First-principles data

HSE predicts that ordered Ga0.5Al0.5N (Pmc2_1) ((001)-plane biaxial strain: -3%) has a calculated direct gap Eg,dir of 4.591 eV, an elastic strain energy of 31.25 meV atom⁻¹ and a mean biaxial stress (tension positive) of -15.84 GPa.

HSE predicts that LiO (P4_2/mnm) has a calculated direct gap Eg,dir of 5.907 eV. Measurements on LiO (P63/mmc) find an optical gap of 3.0 eV (powder, 295 K, UV/Vis diffuse reflectance).

vdW-DF3-opt2 predicts that beta-Y2Si2O7 (C2/m) (biaxially strained by +1.5% in the (100) plane, cell otherwise fixed) has a calculated direct gap Eg,dir of 4.634 eV.

HISS gives Ga2Te3 (I4_1md) ((001)-plane biaxial strain: -1.5%) a calculated direct gap Eg,dir of 1.956 eV.

HSE gives tetragonal CaWO4 (ε_[001] = +3%, uniaxial) a calculated direct gap Eg,dir of 5.844 eV, an elastic strain energy of 3.465 meV atom⁻¹ and a uniaxial normal stress (compression negative) of 2.730 GPa.

HSE predicts that MgCN2 (R-3m) (ε_[0001] = +0.5%, uniaxial) has a calculated direct gap Eg,dir of 5.925 eV, an elastic strain energy of 0.276 meV atom⁻¹ and a uniaxial normal stress (compression negative) of 1.793 GPa.

r2SCAN0 gives Ga3P2As (P3m1) ((0001)-plane biaxial strain: -3%) a calculated direct gap Eg,dir of 3.251 eV.

LDA gives Rb2Sc2F4Br3Cl (I4mm) a calculated direct gap Eg,dir of 3.598 eV.